With LDA, we obtain for ordered NaSi₀.₇₅Ge₀.₂₅ (space group Pmm2) a calculated band gap of 0.00 eV. Calculations on Pd₃Te₈ (space group R3̄) with PBEsol+DMFT yield a calculated band gap of 0.00 eV. With AM05, we obtain for TiBaS₃ (space group P4mm) a calculated band gap of 0.00 eV. In the lab, TiBaS3 (quasi-1D hexagonal, P63cm) shows a band gap of 0.35 eV (polarised infrared transmission). Calculations on CsSbN₂ (space group Fd3̄m) with GW (G₀W₀@HSE06) yield a calculated band gap of 1.96 eV. With HSE06, we obtain for Ga₂Co₂La (space group P4/nmm) a calculated band gap of 0.00 eV. Calculations on SnMnCu₂S₄ (space group Aem2) with HSE06 yield a calculated band gap of 0.00 eV. In the lab, SnMnCu2S4 (stannite, I-42m) shows a band gap of 1.59 eV (direct). Calculations on Al₃Y₉SO₂ (space group P3̄m1) with HISS yield a calculated band gap of 0.00 eV. With BEEF-vdW, we obtain for C₅RuSe₅ (space group C2/c) (under an applied pressure of 2 GPa) a calculated band gap of 0.94 eV.